Lattice constant a: calculated and measured

Li2AuBi (F-43m): calculated: r2SCAN meta-GGA 6.742 Å; DFT (PBEsol) 6.689 Å; DFT (PBE) 6.798 Å | expt.: 6.65 Å (fcc, 16 atoms per cell, sample contained a second phase, X-ray diffraction)
α-ZnCl2: calculated: DFT (PBEsol) 5.485 Å; PBE+D3(BJ) 5.33 Å; r2SCAN meta-GGA 5.445 Å; DFT (PBE) 5.768 Å | expt.: 5.4 Å (α); 5.398 Å (powder, X-ray diffraction)
vacancy-ordered double perovskite K2PtBr6: calculated: DFT (PBE) 10.57 Å; DFT-LDA 9.989 Å | expt.: 10.38 Å (K2PtCl6 type (J1_1)); 10.36 Å (J1_1 (K2PtCl6 type)); 10.293 Å (experimental value quoted from Wruk et al.); 10.35 Å (K2PtCl6 type)
LaCuNb2O7Cl (P4/mmm): calculated: r2SCAN meta-GGA 3.863 Å | expt.: 3.884 Å (powder, neutron diffraction); 3.88 Å (tetragonal, neutron powder diffraction)
FeSc2S4 (Fd-3m): calculated: DFT (PBE) 10.49 Å | expt.: 10.53 Å (spinel); 10.511 Å (normal cubic spinel, powder X-ray diffraction)
CsTe2O6 (R-3m): calculated: DFT (PBE) 7.43 Å; r2SCAN meta-GGA 7.317 Å; DFT (PBEsol) 7.344 Å | expt.: 7.292 Å; 7.269 Å (110 K, diffraction); 7.279 Å (298 K, diffraction)
ScAu2Al (Fm-3m): calculated: DFT (PBEsol) 6.508 Å; r2SCAN meta-GGA 6.549 Å | expt.: 6.53 Å; 6.526 Å (polycrystal, powder X-ray diffraction)
Cs2LiMnC6N6 (Fm-3m): calculated: DFT (PBE) 10.72 Å | expt.: 10.667 Å (diffraction)
NdCo3Ga2 (P6/mmm): calculated: DFT (PBE) 9.116 Å | expt.: 8.862 Å (HoNi2.6Ga2.4 type)
CaCoO3 (Pm-3m): calculated: DFT (PBEsol) 3.704 Å | expt.: 3.734 Å (cubic perovskite)
NaCl-type BaTe: calculated: DFT (PBE) 7.073 Å; PBE0 7.046 Å; DFT (PBEsol) 6.949 Å; DFT-LDA 6.874 Å; HSE06 hybrid DFT 7.045 Å | expt.: 7 Å (cF8)
MnFeCoGe (F-43m): calculated: DFT (PBEsol) 5.645 Å | expt.: 5.763 Å (300 K, powder X-ray diffraction); 5.75 Å (295 K, powder XRD); 5.76 Å (quaternary Heusler, Y type, quoted from earlier experiment)